Task: estimate the PBEsol result for wurtzite GaN.
Answer: V/N 11 Å³/atom
Experiment gives it a volume of 11.52 Å³/atom (diffraction).

Q: What does PBE give for the barium lead ruthenium oxide Ba$_2$PbRuO$_6$ (space group C2/m, monoclinic)?
A: The V/N is 15 Å³/atom.

Q: What does PBEsol give for the indium gallium nitride InGaN$_2$ (space group P3m1, trigonal)?
A: The V/N is 13 Å³/atom.

Task: estimate the vdW-DF-C09 result for LaTi$_2$SbO$_6$ (space group Cm, monoclinic).
Answer: V/N 12 Å³/atom

Q: What does optB86b-vdW give for HfSiC$_2$ (space group P6$_3$mc, hexagonal)?
A: The V/N is 13 Å³/atom.

Q: What does WC give for PbSb (space group Fm-3m)?
A: The V/N is 31 Å³/atom.

Task: estimate the SevenNet-l3i5 (machine-learned potential) result for ZnGePAs (space group I2$_1$2$_1$2$_1$, orthorhombic) (+1% uniaxial strain along [010]).
Answer: V/N 22 Å³/atom

Task: estimate the PBEsol result for the indium aluminum antimonide In$_4$AlSb$_5$ (space group Imm2, orthorhombic).
Answer: V/N 34 Å³/atom

Task: estimate the SevenNet-0 (machine-learned potential) result for Sn7Si5 (space group Cm).
Answer: V/N 29 Å³/atom

Q: What does PBE give for B1 BaS (-2% uniaxial strain along [001])?
A: The V/N is 33 Å³/atom.
As measured, unstrained BaS (Fm-3m) has a volume of 32.58 Å³/atom (diffraction).

Task: estimate the LDA result for InGa3Sb4 (space group P3m1).
Answer: V/N 29 Å³/atom

Task: estimate the PET-OMAD-S (machine-learned potential) result for rock-salt TiN (+3% uniaxial strain along [001]).
Answer: V/N 9 Å³/atom
Measurements on unstrained TiN (Fm-3m) find a volume of 9.51 Å³/atom (diffraction).

Q: What does CHGNet 0.3.0 (machine-learned potential) give for CsLaNF (space group R3m) (+3% uniaxial strain along [11-20])?
A: The V/N is 23 Å³/atom.

Q: What does LDA give for cubic PbHfO$_3$ (space group Pm$\bar{3}$m, cubic)?
A: The V/N is 14 Å³/atom.
In experiments on PbHfO3 (Pbam), the volume is 14.12 Å³/atom (diffraction).

Q: What does PBE give for Si$_5$P$_6$O$_{25}$ (space group R$\bar{3}$, rhombohedral) (+2.4% biaxial strain in the (0001) plane)?
A: The V/N is 13 Å³/atom.

Q: What does PBE give for Cd$_4$Hg$_2$SSe$_5$ (space group P3m1, trigonal)?
A: The V/N is 30 Å³/atom.

Q: What does PBEsol give for β-tin Si?
A: The V/N is 15 Å³/atom.
When Si (Fd-3m) is measured, the volume is 20.02 Å³/atom (diffraction).

Q: What does LDA give for the magnesium zinc oxide MgZnO$_2$ (space group Cmmm, orthorhombic) (started as Cmmm (form 1))?
A: The V/N is 12 Å³/atom.

Task: estimate the PBE+D3(BJ) result for orthorhombic Zn₂Hg₂SeSTe₂ (space group No. 25).
Answer: V/N 28 Å³/atom

Q: What does SevenNet-l3i5 (machine-learned potential) give for Zn7S6Se (space group R3m)?
A: The V/N is 21 Å³/atom.

Task: estimate the PET-OMat-S (machine-learned potential) result for MgTa2O6 (space group P42/mnm).
Answer: V/N 12 Å³/atom
In experiments on MgTa2O6 (P42/mnm), the volume is 11.38 Å³/atom (diffraction).

Q: What does PBEsol give for O3-NaVS$_2$ (space group R$\bar{3}$m, rhombohedral) (remark: not the ground state)?
A: The V/N is 17 Å³/atom.
In the lab, NaVS2 (R3m) shows a volume of 16.98 Å³/atom (diffraction).

Task: estimate the CHGNet 0.3.0 (machine-learned potential) result for beta-Sn (space group I4$_1$/amd, tetragonal) (+1.5% biaxial strain in the (001) plane).
Answer: V/N 30 Å³/atom
As measured, unstrained Sn (I41/amd) has a volume of 27.06 Å³/atom (298 K, diffraction).

Task: estimate the PET-OMat-S (machine-learned potential) result for the Fe-Co-Pt compound FeCo$_6$Pt (space group P4/mmm, tetragonal) (-1.5% biaxial strain in the (110) plane).
Answer: V/N 11 Å³/atom